First-principles data

litharge (plumbous oxide), V(O)×, 32-atom simulation cell / rev-vdW-DF2 / mean outward displacement of first-shell atoms from the defect site -0.058 Å / maximum host-atom displacement 0.058 Å
orthorhombic Ge₂SSe (Pmc2₁, #26), 2D sheet, 3 layers thick / HSE06@PBE / calculated min. direct gap 1.710 eV; vs measured: bulk Ge2SSe (alloy, Pnma): smallest direct gap 1.38 eV (polarised absorption and photoreflectance)
TiGeSi2O8 (C2) / PBEsol+U (remark: doubtful) / conduction-band effective mass 1.00 m₀
rhombohedral Cs₃RbBr₂I₂ (R3̄m, #166), (101̄0) surface plane, d_slab = 7.4 Å / PBEsol / IP 4.71 eV
rhombohedral NiFe (R3̄m, #166), (112̄0) surface plane, d_slab = 6.2 Å / PBEsol / electron work function 4.36 eV
face-centered cubic palladium / RPBE / D(E) averaged from about 0.2 eV below to about 0.2 eV above EF 2.110 states/eV per atom / ⟨vF⟩ 2.901 10⁵ m/s
rhombohedral Al₂PAs (R3m, #160), (112̄0) surface plane, d_slab = 13.8 Å / revPBE / calculated band gap 0.92 eV
tetragonal HfZrSi₂O₈ (I4̄m2, #119), Bi(Hf), 1 out of 4 / PBE / a-axis length 6.707 Å / lattice constant c 6.051 Å / mean dopant–neighbour distance over the 8 closest atoms 2.326 Å / volume change per atom 1.909 %
CsCl-type LiAg (Pm3̄m, #221), (110) surface plane, d_slab = 8.8 Å / PBEsol / electron work function 3.49 eV
rhombohedral Mg₂CdZn₃O₆ (R3, #146), Mgᵢ×, 24-site supercell, all Δμ = 0 relative to the elemental phases / PBE (remark: doubtful: it includes the strain energy of another functional's geometry) / defect formation energy 1.56 eV
α-stannous selenide / rev-vdW-DF2 / a-axis length 11.72 Å / unit-cell edge length b 4.204 Å / lattice constant c 4.453 Å / mass per unit volume 5.982 g/cc / average nearest-neighbor distance ⟨dNN⟩ 2.776 Å / average interlayer distance d 5.862 Å; vs measured: a = 11.501, b = 4.153, c = 4.445 Å (orthorhombic Pnma layered, 295 K, earlier experimental crystal structure, on the paper's own axes), density 6.179 g/cm³
monoclinic zirconium disulphide (P2₁/c, #14), (001) surface plane, d_slab = 6.2 Å / HSE06@PBE / calculated min. direct gap 2.208 eV
monoclinic Pb₃Sn₂S₅ (C2/m, #12), (010) surface plane, d_slab = 8.4 Å / HSE06 / EA 3.23 eV
monoclinic Sb₄S₃Te₃ (Cm, #8), 2D sheet, 3 layers thick / r2SCAN+D4 (remark: doubtful: the gap is so narrow that the bands may be crossed or inverted) / calculated min. direct gap 0.095 eV
chalcopyrite zinc germanium diarsenide, (110) surface plane, d_slab = 7.9 Å / PBE0@PBE / calculated band gap 1.59 eV; vs measured: bulk ZnGeAs2 (I-42d): band gap 1.15 eV
trigonal Ga₂TeSe (P3̄m1, #164), 2D sheet, 2 layers thick / PBE+D3(BJ) / average nearest-neighbor distance ⟨dNN⟩ 2.514 Å / geometric thickness (center to center of the outermost atoms) 13.15 Å / average interlayer distance d 8.368 Å